DFT results

formula; symmetry; case; functional; remark; result; experimental value
orthorhombic WTiSi2; Imm2, orthorhombic; +0.5% uniaxial deformation along [001]; GGA-PBEsol; -; "distance from W to its farthest first-shell neighbor 3.083 Å; mean transverse normal strain -0.134 %"; -
Cs2SnBr6; Fm-3m; -; GGA-PBE; -; average electron effective mass 0.46 m_e; -
Sn2Si2SO7; Cm; -; r²SCAN; doubtful; "a 9.095 Å; b lattice parameter 6.644 Å"; -
NbWSi4; Amm2; +2.4% biaxial strain in the (010) plane; r²SCAN; -; "distance from Si to its farthest first-shell neighbor 3.254 Å; perpendicular strain ε_⊥ along the (010) normal -1.925 %"; -
monoclinic GdYH2O4; Pm, monoclinic; -; MACE-MPA-0 (machine-learned potential); -; ΔE_f -2.78 eV/atom; -
zinc-blende iron mononitride; F-43m, cubic; +1.5% biaxial strain parallel to (001); AM05; -; calculated E_g 0.00 eV; -
10H-silicon carbide; P3m1, trigonal; +2% uniaxial deformation along [1-100]; PBE0@PBE; -; calculated E_g 3.44 eV; unstrained SiC (6H, P63mc): band gap 3.0 eV (300 K)
hexagonal BAs (boron arsenide); P63/mmc, hexagonal; +1.5% uniaxial deformation along [11-20]; LDA; -; "elastic strain energy 3.900 meV per atom; applied uniaxial stress (σ > 0 for tension) 4.693 GPa"; -
cinnabar (mercury sulfide); P3221, trigonal; -0.75% biaxial strain parallel to (10-10); PET-MAD-S 1.6+D3(BJ) (machine-learned potential); without LO-TO splitting; highest-frequency Γ mode without LO–TO splitting 338 1/cm; unstrained HgS (P3121): highest zone-centre phonon 342 cm⁻¹ (Raman and infrared spectroscopy)
tetragonal ReMoO6; P4mm, tetragonal; -; LDA; -; near-Fermi-level density of states (DOS, window half-width ≈ 0.2 eV) 0.161 states/eV per atom; -
alpha′-CoFe; -; P = 7.5 GPa; PBE+D2; -; magnetic moment per atom 2.25 μB per atom; CoFe (ordered CsCl type, Pm-3m) at ambient pressure: saturation moment per atom 2.5 μB (298 K, atomically ordered, approximate value)
rhombohedral Mo3Cr3Si2; R32, rhombohedral; +1.5% uniaxial deformation along [0001]; CHGNet 0.3.0 (machine-learned potential); -; atomic volume 13.4 Å3/atom; -
trigonal ScAl3O6; P-3m1, trigonal; P = 8 GPa; rigid-ion Morse (force field); -; atomic volume 9.2 Å3/atom; -
rhombohedral ordered InP0.5As0.5; R3m, rhombohedral; +1% uniaxial deformation along [11-20]; LAK; -; calculated direct band gap 0.578 eV; -
LiCl; Pm-3m; -; SCAN; -; atomic volume 17.4 Å3/atom; LiCl (Fm-3m): volume 17.00 Å³/atom (diffraction)
alpha-aluminum hydride; -; under biaxial strain of -2.4% in the (0001) plane, other dimensions fixed; GGA-PBEsol; -; average electron effective mass 0.32 m_e; -
θ-Al2O3; C2/m; +2% biaxial strain in the (001) plane; GGA-PBEsol; -; "a 12.04 Å; b lattice parameter 2.979 Å; lattice constant c 5.587 Å; crystal density 3.486 g cm⁻³; average nearest-neighbour interatomic distance 1.801 Å; shortest bond length from O to its first coordination sphere 1.763 Å"; "Al2O3 (C2/m): a = 11.86, c = 5.63 Å (powder, X-ray diffraction, on the paper's own axes); unstrained Al2O3 (θ, C2/m): density 3.56 g/cm³ (293 K)"
monoclinic TaNb2VO10; Pm, monoclinic; -; rSCAN; -; harmonic mean of the directional hole effective masses 2.150 m_e; -
trigonal Pb4CdSnTe6; P-3m1, trigonal; -; GGA-PBE; -; "stiffness matrix element C13 30.36 GPa; stiffness matrix element C33 59.04 GPa; stiffness matrix element C44 17.11 GPa"; -
trigonal PdIn2Si2; P-3m1, trigonal; -; LDA; -; near-Fermi-level density of states (DOS, window half-width ≈ 0.2 eV) 0.342 states/eV per atom; -
orthorhombic B2NP; Amm2, orthorhombic; -; rVV10; -; average electron effective mass 0.48 m_e; -
AgNi4In; P-6m2; -; MACE-MPA-0 (machine-learned potential); -; "stiffness matrix element C11 132.8 GPa; stiffness matrix element C12 221.6 GPa; stiffness matrix element C13 52.17 GPa; stiffness matrix element C33 290.8 GPa; stiffness matrix element C44 10.86 GPa"; -
orthorhombic ordered Hf0.5Zr0.5VO4; C222, orthorhombic; -; GGA-PBEsol; -; atomic volume 12.3 Å3/atom; -
perovskite potassium nickel trifluoride; -; -; MACE-MPA-0 (machine-learned potential); -; atomic volume 13.5 Å3/atom; -
orthorhombic IrCu2Al3; Fmm2, orthorhombic; P = 3 GPa; GGA-PBEsol; -; near-Fermi-level density of states (DOS, window half-width ≈ 0.2 eV) 0.319 states/eV per atom; -
monoclinic PdCdP4; Pc, monoclinic; -; PW91; -; calculated direct band gap 0.347 eV; -
trigonal SnPtTe4; P-3m1, trigonal; -; rVV10; -; lowest optical phonon frequency at Γ (imaginary shown as negative) 30.80 1/cm; -
trigonal ordered Sn0.5Si0.5C; P3m1, trigonal; [0001] axis strained by -3%, remaining dimensions unchanged; HSE06@PBE; -; calculated E_g 1.55 eV; -
GaBP2; P-3m1; -; rVV10; doubtful: it relaxed to a cell whose proportions differ from the given one's by over 8%; near-Fermi-level density of states (DOS, window half-width ≈ 0.2 eV) 0.372 states/eV per atom; -
tetragonal Sr2MnFeO6; P4/mmm, tetragonal; -; GGA-PBE; -; magnetic moment per atom 0.67 μB per atom; -
orthorhombic ordered W0.5Mo0.5O3; Pmc21, orthorhombic; +0.5% biaxial strain parallel to (001); rev-vdW-DF2; -; "a 3.758 Å; b lattice parameter 3.861 Å; lattice constant c 14.06 Å; crystal density 6.115 g cm⁻³; average nearest-neighbour interatomic distance 1.789 Å; shortest bond length from O to its first coordination sphere 1.678 Å"; -
Sr2HfZrO6; P4/mmm; -; r²SCAN; -; "a 4.132 Å; lattice constant c 8.267 Å; crystal density 6.363 g cm⁻³; average nearest-neighbour interatomic distance 2.233 Å"; -